DFT results

When CrP (Pnma) is measured, the formation enthalpy is -0.5529 eV/atom (298 K, relative to red phosphorus).
Task: estimate the PBEsol result for MnP-type CrP (remark: doubtful: it includes the strain energy of another functional's geometry).
Answer: ΔHf -0.6 eV atom⁻¹

Task: estimate the PBE result for Mg2CdZn2O5 (R3m).
Answer: ΔHf -1.8 eV atom⁻¹

As measured, PtGe (Pnma) has a formation enthalpy of -90.79 kJ/mol (direct synthesis calorimetry).
Task: estimate the PBE result for MnP-type PtGe (Pnma, no. 62) (remark: doubtful: it includes the strain energy of another functional's geometry).
Answer: ΔHf -0.5 eV atom⁻¹

Q: What does MACE-MPA-0 (machine-learned potential) give for Ga6In2P6SbAs (P1, no. 1)?
A: The ΔHf is -0.3 eV atom⁻¹.

Task: estimate the LDA result for NbAs2 (C2/m).
Answer: ΔHf -0.6 eV atom⁻¹

Task: estimate the PBE+D4 result for K4Se5S (Cm, no. 8) (remark: doubtful: it includes the strain energy of another functional's geometry).
Answer: ΔHf -0.7 eV atom⁻¹

Q: What does PBE+rVV10L give for AlGaSc2O6 (R3, no. 146) (remark: doubtful: it includes the strain energy of another functional's geometry)?
A: The ΔHf is -3.0 eV atom⁻¹.

Task: estimate the SevenNet-0 (machine-learned potential) result for AlMg (R-3m, no. 166).
Answer: ΔHf 0.0 eV atom⁻¹

In experiments on GaSb (F-43m), the formation enthalpy is -41.9 kJ/mol.
Task: estimate the PBE result for zinc-blende GaSb (F-43m, no. 216).
Answer: ΔHf -0.2 eV atom⁻¹

Q: What does r²SCAN give for Zn4Cd4Se3Te5 (Pm, no. 6)?
A: The ΔHf is -0.6 eV atom⁻¹.

Q: What does PBE+D3 give for Ga2In4Se3S3 (Cm, no. 8) (remark: doubtful: it includes the strain energy of another functional's geometry)?
A: The ΔHf is -0.5 eV atom⁻¹.

Q: What does LDA give for ZrGeSi2N4O2 (P1)?
A: The ΔHf is -1.7 eV atom⁻¹.

Task: estimate the PET-OMAD-S (machine-learned potential) result for MoTiN2 (P-3m1, no. 164).
Answer: ΔHf -1.2 eV atom⁻¹

Task: estimate the PBE+D3(BJ) result for β-Sn3N4 (P6_3/m, no. 176) (remark: doubtful: it includes the strain energy of another functional's geometry).
Answer: ΔHf 0.2 eV atom⁻¹

Task: estimate the PET-OMAD-S (machine-learned potential) result for SnCu2Ag (Cmcm, no. 63).
Answer: ΔHf 0.0 eV atom⁻¹

Q: What does rev-vdW-DF2 give for an isolated sheet of CrPSe4 (C2/m, no. 12) (1L)?
A: The ΔHf is -0.2 eV atom⁻¹.